Simulation summary

* AuH2LiS2 in Pm: rev-vdW-DF2 calculated smallest valence-to-conduction band gap at the same k-point 0.694 eV
* Al3AuZr2 in R-3m: WC D(E) averaged from about 0.2 eV below to about 0.2 eV above EF 0.726 states/eV per atom
* AuRbSe in Cmcm, -1% biaxial strain in the (001) plane: GGA-PBEsol static k value 9
* Al3CoRu2 in P4/mmm: r2SCAN-L E_f -0.6 eV/atom
* BiLa3Se2 in P-3m1, +1% biaxial strain in the (0001) plane: r²SCAN D(E) averaged from about 0.2 eV below to about 0.2 eV above EF 0.493 states/eV per atom, strain energy 1.742 meV per atom, half-trace of the in-plane stress tensor (compression negative) 0.886 GPa
* HfSe3 in Cmcm, at 1 GPa: HSE06+D3(BJ) calculated band-gap energy 0.7 eV; vs experiment: HfSe3 (ZrSe3 type, P21/m) at ambient pressure: optical gap = 1.02 eV (diffuse reflectance spectroscopy)
* I4MgV in P2/m: HSE06+D3(BJ) largest on-site spin moment 2.680 μB
* molybdenum monoarsenide in P63/mmc: GGA-PBEsol E_f -0.3 eV/atom
* TiHf3S6Se2 in R-3m: r²SCAN average volume per atom 23 Å³ per atom
* GaY in Cmcm: optB88-vdW average volume per atom 24 Å³ per atom; vs experiment: volume = 23.79 Å³/atom (diffraction)
* Cs3O2PS2 in Imm2: vdW-DF3-opt1 electron effective mass m* 0.41 m0
* NaGeBi in P63mc: GGA-PBEsol average volume per atom 29 Å³ per atom